{"compound": "ordered Ga0.5Al0.5P0.5As0.5", "space_group": "Pmm2", "system": "[010] axis strained by -2.4%, remaining dimensions unchanged", "method": "PBEsol", "hole mass (harmonic mean over directions) [m_e]": 0.218, "energy relative to the unstrained cell [meV/atom]": 6.103, "uniaxial stress, positive in tension [GPa]": -3.741}
{"compound": "MoRuCuAl6 intermetallic", "space_group": "I4mm", "method": "PET-OMat-S (machine-learned potential)", "shear modulus (Hill average) [GPa]": 27.00, "Young's modulus (Hill average) [GPa]": 74.53, "elastic constant C11 [GPa]": 119.8, "elastic constant C12 [GPa]": 101.2, "elastic constant C13 [GPa]": 88.54, "elastic constant C33 [GPa]": 136.6}
{"compound": "ordered Hf0.5Zr0.5N", "space_group": "Fdd2", "method": "PET-MAD-S 1.6 (machine-learned potential)", "energy of formation [eV per atom]": -1.95}
{"compound": "CaCO3", "space_group": "Pnma", "system": "+1.6% biaxial strain in the (001) plane", "method": "r2SCAN", "energy relative to the unstrained cell [meV/atom]": 1.571, "mean in-plane stress, positive in tension [GPa]": 1.409}
{"compound": "As2BIn3P2", "space_group": "Pm", "method": "PBE+D3", "remark": "doubtful: it includes the strain energy of another functional's geometry", "energy of formation [eV per atom]": 0.04}
{"compound": "RuFe3Si4 (ruthenium iron silicide)", "space_group": "R3", "method": "PET-OMat-S (machine-learned potential)", "remark": "without LO-TO splitting", "top optical phonon [cm⁻¹]": 457}
{"compound": "tungsten disulfide", "system": "atomically thin sheet, biaxial in-plane strain ε = -2%", "method": "HSE06", "ionization potential [eV]": 6.12}
{"compound": "magnesium oxide", "space_group": "P4/nmm", "method": "LDA", "lowest optical phonon at the zone centre (negative if imaginary) [cm⁻¹]": -152.8}
{"compound": "Zn3Ge2 (zinc germanide)", "space_group": "P4/mbm", "system": "at p = 12 GPa", "method": "PBEsol", "density of states within about 0.2 eV of the Fermi level [states/eV per atom]": 0.344}
{"compound": "Pt3Al", "space_group": "Pm-3m", "system": "+1.5% uniaxial strain along [110]", "method": "EAM (force field)", "energy relative to the unstrained cell [meV/atom]": 1.750, "uniaxial stress, positive in tension [GPa]": 2.409}
{"compound": "GaInO3 (gallium indium oxide)", "space_group": "R3c", "system": "biaxially strained by -1.5% in the (0001) plane", "method": "PBE", "lattice constant a [Å]": 5.250, "lattice constant c [Å]": 14.22, "density [g/cm³]": 6.825, "mean distance to the nearest neighbour [Å]": 1.988, "shortest distance from Ga to its first shell of neighbours [Å]": 1.953, "longest distance from Ga to its first shell of neighbours [Å]": 2.131}
{"compound": "Pb3ZrNb2O9 (lead zirconium niobium oxide)", "space_group": "P4/mmm", "method": "SevenNet-l3i5 (machine-learned potential)", "volume [Å³ per atom]": 14.3}
{"compound": "CrFeCo4Ge2 (chromium iron cobalt germanide)", "space_group": "R-3m", "system": "at the lattice parameters of CrFeRh4Ge2", "method": "PBE", "net moment [μB per atom]": 1.26}
{"compound": "gallium phosphate", "space_group": "C2221", "experimental value": "GaPO4 (P3121): band gap = 7.1 eV", "method": "HSE06@PBE", "theoretical band gap [eV]": 6.27}
{"compound": "ordered PbTi0.5Hf0.5O3", "space_group": "Pmm2", "method": "LDA", "theoretical smallest direct gap [eV]": 2.219}
{"compound": "BCT-zinc oxide", "system": "biaxially strained by +1% in the (001) plane", "experimental value": "unstrained ZnO (P63mc): static permittivity = 9.26", "method": "PBEsol", "remark": "doubtful", "static permittivity": 10.2}
{"compound": "Mg14ZrSn", "space_group": "Amm2", "method": "MS2", "remark": "doubtful: it includes the strain energy of another functional's geometry", "energy of formation [eV per atom]": -0.03}
{"compound": "zinc-blende CdS", "space_group": "F-43m", "system": "+1.5% uniaxial strain along [111], other dimensions held", "method": "PBE", "lowest optical phonon at the zone centre (negative if imaginary) [cm⁻¹]": 210.6}
{"compound": "ordered PbZr0.5Hf0.5O3", "space_group": "Cm", "method": "vdW-DF2", "hole mass (harmonic mean over directions) [m_e]": 1.918}
{"compound": "GeSi3O8", "space_group": "P3m1", "method": "LDA", "volume [Å³ per atom]": 17.5}
{"compound": "ordered Hf0.5Zr0.5SnSe4", "system": "atomically thin sheet, at the lattice parameters of HfZrSn2S8", "method": "LDA", "hole mass (harmonic mean over directions) [m_e]": 0.228}
{"compound": "Be3CdO4", "space_group": "Pm", "system": "-1.5% biaxial strain in the (001) plane", "method": "PBEsol", "lattice constant a [Å]": 4.493, "lattice constant b [Å]": 2.777, "lattice constant c [Å]": 5.968, "density [g/cm³]": 4.537, "mean distance to the nearest neighbour [Å]": 1.652, "shortest distance from Cd to its first shell of neighbours [Å]": 2.150}
{"compound": "3R-indium monoselenide", "system": "ε_[11-20] = -0.8%, uniaxial", "method": "LDA", "remark": "doubtful: it includes the strain energy of another functional's geometry", "energy relative to the unstrained cell [meV/atom]": -0.404}
{"compound": "In5GaP6 (indium gallium phosphide)", "space_group": "P3m1", "system": "ε_[0001] = +1.5%, uniaxial", "method": "PBEsol", "theoretical smallest direct gap [eV]": 0.405}